Formula, Space group, Case, Theory, Remark, Result, observed
SiGe, R3m, "+1% biaxial strain in the (0001) plane, other dimensions held", GW (G0W0 from PBE), -, calculated VBM–CBM gap 0.9 eV, "Si0.5Ge0.5 (alloy, amorphous): optical gap = 1.45 eV (film, hydrogenated a-Si,Ge:H, about 50 at.% Ge, glow discharge, Tauc plot)"
Ta₃NbO₁₀, Pm, "ε = +1% along [010], all other strain components zero", GGA-PBE, -, elastic strain energy 2.612 meV/atom; uniaxial normal stress (compression negative) 6.294 GPa, -
hexagonal gadolinium(III) oxide, -, -, GGA-PBEsol, -, incompressibility 145 GPa, "Gd2O3 (C-type cubic, Ia-3): bulk modulus = 118 GPa (Birch-Murnaghan fit with B0' = 13.9, high-pressure XRD)"
TiTaWN3, Pm, at 4.5 GPa, GGA-PBEsol, -, D(E) averaged from about 0.4 eV below to about 0.4 eV above EF 0.207 states/eV per atom, -
Zr₂SnHfO₈, I4̄2m, -, r²SCAN, without LO-TO splitting, ω_max(Γ) 722 cm⁻¹, -
B2 AuZn, Pm3̄m, under an applied pressure of 4 GPa, GGA-PBEsol, without LO-TO splitting, ω_max(Γ) 155 cm⁻¹, -
VCoSi, Pnma, +2.25% [001]/[010] shear strain, LDA, -, D(E) averaged from about 0.4 eV below to about 0.4 eV above EF 0.759 states/eV per atom, -
CeCdCuO₄, I4mm, "ε = +1.5% along [110], all other strain components zero", r²SCAN, -, D(E) averaged from about 0.2 eV below to about 0.2 eV above EF 0.123 states/eV per atom; elastic strain energy 2.578 meV/atom; uniaxial normal stress (compression negative) 4.899 GPa, -
WVS₄, -, "nanosheet, +2.4% in-plane biaxial strain", SevenNet-0 (machine-learned potential), -, frequency of the lowest Γ-point optical mode (negative values denote imaginary frequencies) 102.4 cm⁻¹, -
CuGaSe₂ (copper gallium selenide), Pmn2₁, biaxially strained by +2% in the (100) plane, LDA, -, d_max from Ga to its first coordination shell 2.497 Å; out-of-plane strain ε⊥ for the (100) orientation -1.707 %, -
Li4Cd2SiGeO8, Pm, -, HSE06@PBE, -, calculated VBM–CBM gap 4.3 eV, -
wurtzite cadmium(II) sulfide, P6₃mc, -, HSE, -, calculated lowest direct bandgap 2.307 eV, band gap = 2.4 eV (295 K)
Cd₂Zn₃S₅, R3m, biaxially strained by -3% in the (112̄0) plane, mBJ, -, calculated lowest direct bandgap 2.995 eV, -
Cu₂ZnHfSe₄, I4̄, +1% uniaxial strain parallel to [001], MACE-MPA-0 (machine-learned potential), -, average volume per atom 24 A^3/atom, -
Cs2YAgCl6, Fm-3m, -, HSE06@PBE, -, calculated VBM–CBM gap 5.5 eV, -
Zn₂GeSiN₄, Pc, -, LDA, -, electron band mass 0.26 m₀, -
Ag2SnCSiO7, P21/m, -, SevenNet-0 (machine-learned potential), without LO-TO splitting, ω_max(Γ) 1556 cm⁻¹, -
Li₈HfO₆, R3̄, biaxially strained by -1% in the (0001) plane, GGA-PBE, -, mh* (harmonic average over directions) 1.539 m₀; elastic strain energy 1.416 meV/atom; half-trace of the in-plane stress tensor (compression negative) -2.140 GPa, -
B2 NiMn, Pm-3m, -, GGA-PBE, -, average volume per atom 13 A^3/atom, volume = 13.23 Å³/atom (diffraction)
HfTaNb₂N₄, P3m1, -, rev-vdW-DF2, -, D(E) averaged from about 0.2 eV below to about 0.2 eV above EF 0.266 states/eV per atom, -
SrAsFeCrO₆, R3, -, GGA-PBE, -, E_form -1.8 eV per atom, -
Ba2ZrTiO6, P4/mmm, -2.25% biaxial strain in the (001) plane, MACE-MPA-0 (machine-learned potential), -, elastic strain energy 15.30 meV/atom; half-trace of the in-plane stress tensor (compression negative) -8.069 GPa, -
Ir₂GeSi₂, I4/mmm, biaxially strained by +0.75% in the (001) plane, GGA-PBEsol, -, average volume per atom 16 A^3/atom, -
2H-tungsten diselenide, -, biaxially strained by -2% in the (0001) plane, PBE+D3(BJ), without LO-TO splitting, ω_max(Γ) 312 cm⁻¹, unstrained WSe2 (P63/mmc): highest zone-centre phonon = 310 cm⁻¹ (resonant Raman scattering)